First-principles data

CO4Si (space group P21) by r2SCAN (remark: doubtful) => hole eff. mass (directional harmonic avg.) 2.671 m₀
Hf2O8TiZr (space group C222), +1.5% biaxial strain in the (001) plane, other dimensions held by r2SCAN (remark: without LO-TO splitting) => ω_max(Γ) 803 cm-1
CaGa2Se4 (space group I-4) by HSE06@PBE => theoretical minimum direct band gap 3.156 eV
Li6FeCl8 (space group Fm-3m) by LDA => formation enthalpy -1.8 eV per atom
InGa2Sb3 (space group C2221) by MACE-MPA-0 (machine-learned potential) => lowest q = 0 optical phonon frequency ν_opt (minus sign if imaginary) 46.38 cm-1
VCo2Si (space group Fm-3m) by PBE => mean atomic volume 11 A^3/atom
HfN4TiZr2 (space group F222) by PBEsol => mean atomic volume 11 A^3/atom
WTiNb2O8 (space group Pm), +1% uniaxial strain along [001], other dimensions held by WC => theoretical E_g 0.0 eV
SiSn (space group Cm), +1.5% biaxial strain in the (001) plane, other dimensions held by GFN1-xTB (tight binding) => strain-induced change in total energy 5.591 meV/atom, mean in-plane stress σ_∥ (positive = tensile) 2.169 GPa
CaZn4Cu (space group Cmmm), +1.5% biaxial strain in the (001) plane by WC => DOS near E_F (about ±0.2 eV) 0.442 states/eV per atom
O8SiSn3 (space group Immm) by PBE => mean atomic volume 11 A^3/atom
hcp elemental lithium, +2% uniaxial strain along [11-20] by PET-MAD-S 1.6 (machine-learned potential) => lowest q = 0 optical phonon frequency ν_opt (minus sign if imaginary) 130.7 cm-1
GeNi2Si (space group P21/m), +2.4% uniaxial strain along [100], other dimensions held by PBEsol => DOS near E_F (about ±0.2 eV) 0.298 states/eV per atom, σ (uniaxial, tension positive) 6.229 GPa
TaAs (tantalum monoarsenide) (space group I41md), +0.8% biaxial strain in the (001) plane by PBEsol => lattice parameter along the a axis 3.460 angstrom, length of lattice vector c 11.50 angstrom, density 12.35 g/cm^3, avg. NN distance r_NN 2.600 angstrom, shortest bond length from As to its first coordination sphere 2.600 angstrom, largest As–ligand distance in the first coordination shell 2.618 angstrom; vs experiment: unstrained TaAs (body-centred tetragonal NbAs type, I41md): a = 3.435, c = 11.641 Å (literature crystal structure determination)
SSeTe2W2 (space group P3m1), at 1 GPa by HSE06@PBE => theoretical minimum direct band gap 1.535 eV
AlAsBi3Ga2In (space group Cm), -1% uniaxial strain along [010] by PBEsol => strain-induced change in total energy 0.485 meV/atom, σ (uniaxial, tension positive) -0.502 GPa